First-principles data

With PBE+D3(BJ), we obtain for LiHgP (F-43m) (+3% biaxial strain in the (111) plane, other dimensions held) (remark: without LO-TO splitting) a top zone-centre optical mode of 253 cm-1. Calculations on In3P2Sb (P3m1) with PBE+D4 (remark: without LO-TO splitting) yield a top zone-centre optical mode of 312 cm-1. In experiments on In3P2Sb (alloy, F-43m), the highest zone-centre phonon is 295 cm⁻¹ (film, room-temperature Raman scattering). With GGA-PBE, we obtain for KMgLaTeO6 (F-43m) (remark: without LO-TO splitting) a top zone-centre optical mode of 761 cm-1. Calculations on HfN (P6_3/mmc) with GGA-PBE (remark: without LO-TO splitting) yield a top zone-centre optical mode of 633 cm-1. With PET-OMAD-S (machine-learned potential), we obtain for Ge2SSe (R-3m) (at 4 GPa) (remark: without LO-TO splitting) a top zone-centre optical mode of 201 cm-1. With GGA-PBE, we obtain for Al2GaNP2 (P3m1) (at 4.5 GPa) (remark: without LO-TO splitting) a top zone-centre optical mode of 693 cm-1. With PET-OMat-S (machine-learned potential), we obtain for HfWN2 (P-3m1) (remark: without LO-TO splitting) a top zone-centre optical mode of 509 cm-1. With PBE+D3(BJ), we obtain for InGaSSe (R3m) (+0.8% biaxial strain in the (0001) plane) (remark: without LO-TO splitting) a top zone-centre optical mode of 288 cm-1. With MEAM (force field), we obtain for Pt2Mo-type VNi2 (Immm) (+2% uniaxial strain along [100], other dimensions held) (remark: doubtful: it relaxed to a cell whose proportions differ from the given one's by over 8%; without LO-TO splitting) a top zone-centre optical mode of 384 cm-1. With GGA-PBEsol, we obtain for K2TaVO6 (Fm-3m) (remark: without LO-TO splitting) a top zone-centre optical mode of 867 cm-1. With GGA-PBE, we obtain for CaCO3 (R3m) (remark: without LO-TO splitting) a top zone-centre optical mode of 1414 cm-1. In the lab, CaCO3 (Pnma) shows a highest zone-centre phonon of 1575 cm⁻¹ (298 K, Raman spectroscopy). Calculations on wurtzite AlN (P6_3mc) (+1.6% biaxial strain in the (10-10) plane, other dimensions held) with PBE+D3(BJ) (remark: without LO-TO splitting) yield a top zone-centre optical mode of 698 cm-1. Experimentally, AlN (F-43m) has a highest zone-centre phonon of 646 cm⁻¹ (film, infrared spectroscopic ellipsometry). Calculations on Ba2AlSbO6 (P4/mmm) with r²SCAN (remark: without LO-TO splitting) yield a top zone-centre optical mode of 676 cm-1. With PET-MAD-S 1.6 (machine-learned potential), we obtain for Ga4Al3P3As4 (R3m) (remark: without LO-TO splitting) a top zone-centre optical mode of 443 cm-1. With MACE-MPA-0 (machine-learned potential), we obtain for Ni3Pd (Fm-3m) (at 2 GPa) (remark: without LO-TO splitting) a top zone-centre optical mode of 228 cm-1. With PET-MAD-S 1.6+D3(BJ) (machine-learned potential), we obtain for InGa3S4 (P3m1) (remark: without LO-TO splitting) a top zone-centre optical mode of 352 cm-1. With PET-OMat-S (machine-learned potential), we obtain for Ga5AlP3As3 (Pmm2) (remark: without LO-TO splitting) a top zone-centre optical mode of 386 cm-1. Calculations on InCu7O4 (C2/m) (-1% biaxial strain in the (001) plane) with MACE-MPA-0 (machine-learned potential) (remark: without LO-TO splitting) yield a top zone-centre optical mode of 632 cm-1. With GGA-PBEsol, we obtain for Heusler TiFe2Sn (Fm-3m) (-0.5% biaxial strain in the (001) plane) (remark: without LO-TO splitting) a top zone-centre optical mode of 277 cm-1. With revPBE+D3(BJ), we obtain for LaHg2 (P6/mmm) (remark: without LO-TO splitting) a top zone-centre optical mode of 121 cm-1. Calculations on 1T-TiSe2 (P-3m1) (+1.5% biaxial strain in the (0001) plane) with PBE+D3(BJ) (remark: without LO-TO splitting) yield a top zone-centre optical mode of 302 cm-1. Calculations on cubic NaMgF3 with GGA-PBE (remark: without LO-TO splitting) yield a top zone-centre optical mode of 520 cm-1. Calculations on Sc3In2N5 (I4/mmm) with PET-OMAD-S (machine-learned potential) (remark: without LO-TO splitting) yield a top zone-centre optical mode of 605 cm-1. Calculations on half-Heusler YPtBi with BLYP (remark: without LO-TO splitting) yield a top zone-centre optical mode of 142 cm-1.